Simulation summary

With PET-MAD-S 1.6 (machine-learned potential), we obtain for Bi₂O₂Te [I4/mmm, tetragonal] (+2% uniaxial strain parallel to [001]) a volume of 21 Å³ per atom.
Calculations on BaMnOS [P2₁/m, monoclinic] ((010) plane strained biaxially by +2%) with r2SCAN yield a volume of 21 Å³ per atom.
With r2SCAN, we obtain for CuSn2 [C2/m] a volume of 21 Å³ per atom.
Calculations on BaGeMg [P4/nmm, tetragonal] with r2SCAN yield a volume of 29 Å³ per atom. When it is measured, the volume is 28.42 Å³/atom (diffraction).
With r2SCAN+D3(BJ), we obtain for Bi2Se2IBr [Pm] (+1.6% uniaxial strain along [001]) a volume of 34 Å³ per atom.
With MACE-MPA-0 (machine-learned potential), we obtain for Mo₂Si₃Ti [Amm2, orthorhombic] (+1.5% uniaxial strain parallel to [010]) a volume of 14 Å³ per atom.
With r2SCAN, we obtain for AuBiCa [P6₃mc, hexagonal] a volume of 26 Å³ per atom. Measurements on AuBiCa (F-43m) find a volume of 26.80 Å³/atom (diffraction).
Calculations on Al₃Ir₂NiTi₃ [P6̄2m, hexagonal] with SevenNet-l3i5 (machine-learned potential) yield a volume of 15 Å³ per atom.
Calculations on GaMnSi [I4/mmm, tetragonal] ((001) plane strained biaxially by -1%) with PBEsol yield a volume of 13 Å³ per atom.
With r2SCAN, we obtain for B₂MgO₆Si [R3̄, rhombohedral] a volume of 8 Å³ per atom.
With PET-OMat-S+D3(BJ) (machine-learned potential), we obtain for MgZnO2 [R3m] (-4.5% uniaxial strain along [11-20]) a volume of 12 Å³ per atom.
With PBEsol, we obtain for In₂La₆NO [Fm3̄m, cubic] a volume of 26 Å³ per atom.
With MACE-MPA-0 (machine-learned potential), we obtain for Ba₂O₅Y₂ [C2/m, monoclinic] (-3% uniaxial strain parallel to [100]) a volume of 18 Å³ per atom.
With AM05, we obtain for As₂Ba [C2/c, monoclinic] a volume of 28 Å³ per atom. Experimentally, As2Ba (Pc) has a volume of 28.99 Å³/atom (diffraction).
With GFN1-xTB (tight binding), we obtain for ordered Ga₀.₄Al₀.₆P₀.₈As₀.₂ [Imm2, orthorhombic] ((010) plane strained biaxially by +1.2%) a volume of 22 Å³ per atom.
With r2SCAN+rVV10, we obtain for CoBi2O6 [P-31m] a volume of 12 Å³ per atom.
With SCAN, we obtain for AsKS₂ [P3̄m1, trigonal] a volume of 23 Å³ per atom.
Calculations on LiSSb [P2₁/m, monoclinic] with optB88-vdW yield a volume of 24 Å³ per atom.
With LDA, we obtain for YZr3 [P-6m2] a volume of 23 Å³ per atom.
With TM, we obtain for BPd [P4/nmm, tetragonal] a volume of 11 Å³ per atom.
With GFN1-xTB (tight binding), we obtain for C₃Si₂ [I4̄m2, tetragonal] (under an applied pressure of 2.5 GPa) a volume of 10 Å³ per atom.
With BEEF-vdW, we obtain for InGaTe2 [I4/mcm] (-0.5% uniaxial strain along [100]) a volume of 33 Å³ per atom.
With rVV10, we obtain for ordered Hf₀.₅Zr₀.₅Se₁.₅Te₀.₅ [P3m1, trigonal] (-0.75% uniaxial strain parallel to [11̄00]) a volume of 27 Å³ per atom.
With r2SCAN, we obtain for white tin (Sn) (-3.6% uniaxial strain parallel to [100]) a volume of 27 Å³ per atom. In experiments on unstrained Sn (I41/amd), the volume is 27.05 Å³/atom (diffraction).